First-principles data

[LDA] Zn₂SeTe (P3m1): E_f = -0.49 eV atom⁻¹
[PET-MAD-S 1.6 (machine-learned potential)] In₅GaAs₆ (P31m): E_f = -0.38 eV atom⁻¹
[HSE06] η-AuSn₄ (Ccce): E_f = 0.00 eV atom⁻¹ [observed: AuSn4 (η, PtSn4 type, Aea2): formation enthalpy -39.5 kJ/mol]
[optPBE-vdW] NbNi₃ (Pm3̄m): E_f = -0.16 eV atom⁻¹ [observed: NbNi3 (Pmmn): formation enthalpy -127.2 kJ/mol (powder, calorimetry)]
[HSE06] In2GaSbAs2 (I-4m2) (remark: doubtful: it includes the strain energy of another functional's geometry): E_f = -0.30 eV atom⁻¹
[MS-PBEl] Hf₄NiGe (I422) (remark: doubtful: it includes the strain energy of another functional's geometry): E_f = -0.48 eV atom⁻¹
[SCAN+rVV10] TaNbCo10 (C2/m) (remark: doubtful: it includes the strain energy of another functional's geometry): E_f = -0.04 eV atom⁻¹
[r²SCAN] rubidium hexachlorohafnate (P3̄m1): E_f = -2.29 eV atom⁻¹
[LDA] Hf₂InN (R3m): E_f = -1.29 eV atom⁻¹
[r²SCAN+D3(BJ)-ATM] In₂GaAl₂N₅ (R3m): E_f = -0.73 eV atom⁻¹
[PBEsol] Y2HfIn3 (P4/mmm): E_f = -0.41 eV atom⁻¹
[HSE06] Ag₂ThAu₂Se₄ (C2/m) (remark: doubtful: it includes the strain energy of another functional's geometry): E_f = -0.63 eV atom⁻¹